Simulation summary

## InSiS3 in P-31m, +2% uniaxial strain along [1-100]
TASK results
calculated E_g (direct): 2.742 eV

## tetragonal Ge2Pb3ZnO6 in P4mm
HSE results
calculated E_g (direct): 2.245 eV
hole eff. mass (directional harmonic avg.): 1.883 m₀

## trigonal InAl5PAs5 in P3m1
GGA-PBEsol results
calculated E_g (direct): 1.086 eV

## SrCF in C2/m
LDA results
calculated E_g (direct): 3.615 eV

## triclinic C6H8B2Te4 in P-1, pressure: 0.5 GPa
HSE06+D3 results
calculated E_g (direct): 2.195 eV

## monoclinic Ti4PtS10 in C2/m, (001)-plane biaxial strain: +3%, cell clamped out of plane
GFN1-xTB (tight binding) results
calculated E_g (direct): 0.347 eV

## triclinic Al4B2N2As3P in P1, pressure: 10 GPa
evGW0@r2SCAN results
calculated E_g (direct): 0.892 eV
median photon energy hν for optical transitions: 6.133 eV

## C18H10Br2N2 in P21/c
MVS results
calculated E_g (direct): 2.465 eV

## ZrSe3, 2D sheet, +2.4% in-plane biaxial strain
r²SCAN results
calculated E_g (direct): 1.186 eV

## δ-GaSe in P6_3mc
LDA results
calculated E_g (direct): 0.724 eV
observed: GaSe (P63mc): band gap 3.5 eV (film, 1 layer, 77 K, scanning tunnelling spectroscopy)

## trigonal ZrPt4S7Se3 in P3m1
MN12-SX results
calculated E_g (direct): 1.351 eV

## monoclinic ordered LaTa0.5Nb0.5O4 in C2, (100) in-plane biaxial strain of +0.8%
GW (G0W0 from HSE06) results
calculated E_g (direct): 6.199 eV

## monoclinic ordered SnSe0.5Te0.5 in Cm, +1% [100] uniaxial strain
B3LYP results
calculated E_g (direct): 1.595 eV

## monoclinic SnF4 in C2/c, pressure: 2 GPa
HSE06+D3 results
calculated E_g (direct): 5.537 eV

## monoclinic W3CrO12 in Cm, pressure: 10 GPa
HSE results
calculated E_g (direct): 2.216 eV

## monoclinic C8H18N2Te4 in C2/m, (100)-plane biaxial strain: +1.5%, cell clamped out of plane
HSE12 results
calculated E_g (direct): 2.034 eV
hole eff. mass (directional harmonic avg.): 0.993 m₀

## rhombohedral ordered Cd0.8Zn0.2S0.2Te0.8 in R3m
GW (G0W0 from r2SCAN) results
calculated E_g (direct): 1.240 eV

## monoclinic InAl2P2Sb in Cm
GGA-PBEsol results
calculated E_g (direct): 1.018 eV

## 4H-ZnS in P63mc, +1% uniaxial strain along [0001]
HSE06@PBE results
calculated E_g (direct): 3.374 eV
observed: unstrained ZnS (4H, P63mc): band gap 3.85 eV

## monoclinic C6H9N3S2 in P2_1, (001) in-plane biaxial strain of -2.4%
HSE06+D3(BJ) results
calculated E_g (direct): 2.826 eV
hole eff. mass (directional harmonic avg.): 2.957 m₀

## crystalline borazine (BNH2), pressure: 1.5 GPa
r2SCAN+D4 results
calculated E_g (direct): 5.682 eV

## K2Ge2Br4ICl in Pm
DD-PBE0 results
calculated E_g (direct): 4.228 eV

## InBN2 in R3m
LDA (VWN) results
calculated E_g (direct): 0.884 eV

## C8H14O4 in P1, at 1.5 GPa
r2SCAN+D3(BJ) results
calculated E_g (direct): 5.560 eV